DFT results

Calculations on magnesium vanadium sulfide (Mg3VS4) [Pm-3m, cubic] with r2SCAN+rVV10 yield a max. atomic moment of 2.47 μB, a spontaneous magnetization of 0.00 T and a FM stabilisation energy against the most favourable competing order of -90 meV per magnetic atom. Calculations on TiVMn3Fe4Si3 [P3m1, trigonal] with r2SCAN yield a max. atomic moment of 2.75 μB, a spontaneous magnetization of 0.18 T and an absolute spin polarisation at the Fermi level of 100 %. With r2SCAN+U, we obtain for Ti3Ta2V4WO20 [Cm] a max. atomic moment of 1.46 μB, a spontaneous magnetization of 0.00 T and a FM stabilisation energy against the most favourable competing order of -7 meV per magnetic atom. Calculations on copper vanadium oxide (Cu2V2O7) [P2_1/c, monoclinic] with r2SCAN+U yield a max. atomic moment of 0.72 μB, a spontaneous magnetization of 0.00 T and a FM stabilisation energy against the most favourable competing order of -7 meV per magnetic atom. When Cu2V2O7 (Fdd2) is measured, the ordered moment is 0.93 μB (for Cu, neutron diffraction). With r2SCAN, we obtain for Ge2Nb2N5 [P6_3/mmc, hexagonal] (remark: the magnetic order is undecided) a max. atomic moment of 0.16 μB, a spontaneous magnetization of 0.09 T and an absolute spin polarisation at the Fermi level of 84 %. Calculations on Mn2Fe3Pd3 intermetallic [P-4m2, tetragonal] with r2SCAN yield a max. atomic moment of 3.98 μB, a spontaneous magnetization of 1.91 T, an absolute spin polarisation at the Fermi level of 45 % and a FM stabilisation energy against the most favourable competing order of 7 meV per magnetic atom. With r2SCAN+U, we obtain for LiFe2CrRh2O8 [P43212] a max. atomic moment of 3.73 μB, a spontaneous magnetization of 0.56 T and a FM stabilisation energy against the most favourable competing order of -61 meV per magnetic atom. With r2SCAN+U, we obtain for magnesium nickel oxide (Mg3NiO4) [P4/mmm, tetragonal] a max. atomic moment of 1.66 μB, a spontaneous magnetization of 0.00 T and a FM stabilisation energy against the most favourable competing order of -84 meV per magnetic atom. With r2SCAN+rVV10, we obtain for Li4CoCuN2 [P6/mmm] a max. atomic moment of 1.55 μB, a spontaneous magnetization of 0.00 T and a FM stabilisation energy against the most favourable competing order of -60 meV per magnetic atom. Calculations on ScZrFe4 intermetallic [F-43m, cubic] with r2SCAN yield a max. atomic moment of 2.51 μB, a spontaneous magnetization of 0.92 T, an absolute spin polarisation at the Fermi level of 19 % and a FM stabilisation energy against the most favourable competing order of 177 meV per magnetic atom. Calculations on neodymium tantalum oxide (NdTa2O6) [Pmma, orthorhombic] with r2SCAN (remark: 4f moments left out; the magnetic order is undecided) yield a max. atomic moment of 0.09 μB, a spontaneous magnetization of 0.05 T, an absolute spin polarisation at the Fermi level of 44 % and a FM stabilisation energy against the most favourable competing order of 2 meV per magnetic atom. With r2SCAN, we obtain for radium scandium iridium oxide (Ra3Sc2IrO9) [P-3m1, trigonal] (remark: the magnetic order is undecided) a max. atomic moment of 1.08 μB and a spontaneous magnetization of 0.00 T.